First-principles data

At the PET-OMAD-S (machine-learned potential) level, Al<sub>5</sub>ZrC<sub>4</sub> (P3m1, #156) (remark: without LO-TO splitting) shows a highest optical phonon frequency at Γ of 623 cm^-1. At the DFT-HSE06 level, dimanganese nitride (Mn<sub>2</sub>N) (P-31m, #162) shows a total magnetic moment per atom of 3.00 μB/atom. At the DFT-r2SCAN level, cubic potassium hexabromotellurate (Fm-3m, #225) (uniaxial strain ∥ [001]: -3%) shows a volume of 34.4 A^3/atom. Experiment gives unstrained K2TeBr6 (Fm-3m) a volume of 34.47 Å³/atom (diffraction). According to PET-MAD-S 1.6 (machine-learned potential), AgBaCl<sub>6</sub> (C2/m, #12) has an arithmetic mean of the Voigt and Reuss shear moduli of 12.98 GPa, a VRH Young's modulus of 33.85 GPa, a Poisson's ratio ν<sub>H</sub> in the Hill approximation of 0.304, a polycrystalline longitudinal sound velocity of 3.568 km/s, a S-wave velocity of the polycrystalline material of 1.894 km/s and an elastic Debye temperature θ<sub>D</sub> of 212.0 K. According to MACE-MPA-0 (machine-learned potential), Ag2HfSSe2 (C2/m) has a bulk modulus B<sub>0</sub> of 30 GPa. At the PET-OMat-S (machine-learned potential) level, hcp magnesium (remark: without LO-TO splitting) shows a highest optical phonon frequency at Γ of 245 cm^-1. Experiment gives it a highest zone-centre phonon of 7.23 THz, or 241 cm⁻¹ (hcp, 290 K, Γ3+ mode, from force-constant fit to measured phonon data). At the DFT-PBEsol level, strontium hexaboride (SrB<sub>6</sub>) (Pm-3m, #221) (constrained to the CaB<sub>6</sub> lattice) shows a bulk modulus B<sub>0</sub> of 172 GPa. At the PET-MAD-S 1.6+D3(BJ) (machine-learned potential) level, CsLuZnF6 (P312) shows a lowest ω<sub>opt</sub>(Γ) (< 0 if imaginary) of 62.05 cm^-1. According to vdW-DF2, HgCd<sub>3</sub>S<sub>3</sub>Se (P4/mmm, #123) has a volume of 23.7 A^3/atom. According to r²SCAN+D3(BJ), C<sub>4</sub>H<sub>4</sub>GaI<sub>3</sub>N<sub>2</sub> (P-1, #2) (biaxial ε<sub>∥</sub> = -0.8%, (001) plane) (remark: doubtful) has an effective mass of electrons of 5.58 m_e. According to SevenNet-l3i5 (machine-learned potential), Cu<sub>5</sub>Ag<sub>2</sub> (I4/mmm, #139) (initial space group I4/mmm) has an arithmetic mean of the Voigt and Reuss shear moduli of 24.77 GPa, a VRH Young's modulus of 69.39 GPa, a C11 of 133.8 GPa, a C12 of 101.7 GPa, a C13 of 114.5 GPa and a C33 of 121.0 GPa. At the DFT-r2SCAN level, Zn<sub>6</sub>STe<sub>5</sub> (P3m1, #156) shows a m<sub>h</sub>* (harmonic average over directions) of 0.291 m_e. According to GLLB-SC, CuAu-ordered AlInAs<sub>2</sub> (P-4m2, #115) (under an applied pressure of 2 GPa) has a m<sub>h</sub>* (harmonic average over directions) of 0.188 m_e. According to PET-MAD-S 1.6+D3(BJ) (machine-learned potential), Ga<sub>8</sub>Te<sub>3</sub>Se<sub>5</sub> (P3m1, #156) has a volume of 26.5 A^3/atom. At the DFT-HSE06 level, Zn<sub>8</sub>S<sub>6</sub>TeSe (Pm, #6) shows a strong-absorption onset (α = 10 μm⁻¹) of 4.378 eV, a reflectivity at 589 nm of 17.85 %, a refractive index n (λ = 589 nm) of 2.463, a 589 nm extinction coefficient of 0.000, a refractive index n (λ = 193 nm) of 2.869 and a 193 nm extinction coefficient of 1.755. According to MACE-MPA-0 (machine-learned potential), CoIrV<sub>2</sub> (R-3m, #166) (remark: not the ground state) has an enthalpy of formation of -0.20 eV/atom. At the DFT (LDA) level, InGe<sub>2</sub>Te<sub>3</sub> (Immm, #71) shows a mean density of states in a window of roughly ±0.2 eV centred on E<sub>F</sub> of 0.344 states/eV per atom. According to PET-OMat-S+D3(BJ) (machine-learned potential), Ga<sub>3</sub>InN<sub>4</sub> (R3m, #160) (+4.5% shear, axes [0001] and [1-100]) has a ΔE vs. the undeformed cell of 6.029 meV per atom and a shear stress τ of 3.417 GPa. At the DFT-PBE level, PdCo<sub>2</sub>Nb<sub>8</sub>Sb<sub>4</sub> (I-42m, #121) shows a total magnetic moment per atom of 0.00 μB/atom. At the r²SCAN+rVV10 level, SnZnS2 (P63mc) shows an effective mass of electrons of 0.48 m_e. According to HISS, Mo<sub>6</sub>WTa<sub>2</sub> (C2/m, #12) has a mean density of states in a window of roughly ±0.2 eV centred on E<sub>F</sub> of 0.351 states/eV per atom. At the HSE12 level, Cu<sub>21</sub>Ir<sub>2</sub>Al (P2/m, #10) shows a calculated band-gap energy of 0.00 eV. At the DFT-PBEsol level, Ba<sub>2</sub>PBr (R-3m, #166) (remark: doubtful) shows a m<sub>h</sub>* (harmonic average over directions) of 1.280 m_e. According to MACE-MPA-0 (machine-learned potential), Al<sub>2</sub>Co<sub>3</sub>Nb (P4/mmm, #123) has a bulk modulus B<sub>0</sub> of 189 GPa.